crystal; symmetry; method; mean atomic volume [A^3/atom]; measured
barium tin oxide Ba4SnO6; R-3c; DFT (r2SCAN); 18.1; -
Bi1 Sb1 Te3; R3m; r2SCAN+rVV10; 34.1; -
intermetallic Co5Ir2; C2/m; DFT (r2SCAN); 12.2; -
calcium bismuth oxide CaBi2O6; P-31m; r2SCAN+rVV10; 14.5; -
InGaAl2O6; C2/c; hybrid DFT (HSE06); 11.6; -
huntite-type LaFe3(BO3)4; -; r2SCAN+U; 10.3; volume 10.09 Å³/atom (diffraction)
CuGeAsS; Pca21; hybrid DFT (HSE06); 20.4; -
Cu2SiSe3; Cc; r2SCAN+D4; 20.4; -
InSe; Pnnm; r2SCAN+rVV10; 26.5; -
PdGeF6; R-3; DFT (r2SCAN); 12.5; -
Mg4In5Ga; P-1; DFT (r2SCAN); 22.6; -
MgP2; C2/m; r2SCAN+rVV10; 20.2; -